Calculated properties

- AgScY$_2$ [P4mm]: r2SCAN+SOC average volume per atom 27 A^3/atom
- D1a Ni$_4$W: DFT (r2SCAN) average volume per atom 11 A^3/atom [measured: volume 11.67 Å³/atom (diffraction)]